[r2SCAN] SnPb4SSe4 (R3m, #160): minimum optical phonon frequency ω_min at the Γ point (imaginary modes negative) = -35.47 cm-1
[PBEsol] CdZnBe2S4 (Pm, #6): minimum optical phonon frequency ω_min at the Γ point (imaginary modes negative) = 62.90 cm-1, mean electronic dielectric constant ε∞ = 5.890, direction-averaged n(0) = 2.427
[Stillinger-Weber (force field)] ZnCd2Se2Te (I-4m2, #119) (remark: without LO-TO splitting): ω_max(Γ) = 303 cm-1
[optB88-vdW] GaAlRu3W (I4/mmm, #139) (remark: doubtful: it includes the strain energy of another functional's geometry): E_f = -0.29 eV per atom
[r2SCAN+SOC] KRb3Sr4As4 (I4mm): E_f = -0.98 eV per atom
[r2SCAN] Mo (molybdenum) (R-3m, #166): density of states N(E) averaged over approximately EF ± 0.2 eV = 1.185 states/eV per atom, mean carrier speed at the Fermi energy = 4.648 10⁵ m/s, ħω_p (directional average) = 7.416 eV, unscreened plasma energy in the basal plane = 7.758 eV, c-axis unscreened plasma energy = 6.680 eV, (ρλ)_avg over directions = 5.018 10⁻¹⁶ Ω m² [observed: Mo (Im-3m): plasma energy = 7.46 eV (by Drude fit to optical constants), plasma energy = 7.2 eV (295 K, Drude fit), plasma energy = 5.78 eV (from infrared Drude fit, optical), product of resistivity and mean free path = 6.2 10⁻¹⁶ Ω m² (film, 295 K, by Fuchs' model, Fuchs-Sondheimer fit of resistivity against thickness)]
[r2SCAN] Cr2HfN (P4/nmm, #129): density of states N(E) averaged over approximately EF ± 0.2 eV = 0.482 states/eV per atom
[PET-OMAD-S (machine-learned potential)] In4AlSb3P2 (Cm): minimum optical phonon frequency ω_min at the Γ point (imaginary modes negative) = 37.72 cm-1
[rVV10] 1T-titanium(IV) telluride (P-3m1, #164), +4.5% shear, axes [1-100] and [11-20]: density of states N(E) averaged over approximately EF ± 0.2 eV = 0.520 states/eV per atom, mean carrier speed at the Fermi energy = 3.716 10⁵ m/s, elastic strain energy = 4.656 meV atom⁻¹, τ = 1.246 GPa
[PBEsol] CuSiP2 (I-42d), on the lattice of CuGeP2: density of states N(E) averaged over approximately EF ± 0.2 eV = 0.549 states/eV per atom
[optB88-vdW] Al6P2AsSb3 (P3m1, #156): volume per atom = 25.7 Å3/atom
[r2SCAN] PdBaO3 (C2/m, #12): D_calc = 6.487 g/cm³, nearest-neighbor distance averaged over all atoms = 2.158 angstrom, cell parameter a = 10.01 angstrom, cell length b = 5.701 angstrom, cell parameter along the c axis = 5.317 angstrom, angle between the a and c axes of the conventional cell = 100.2 deg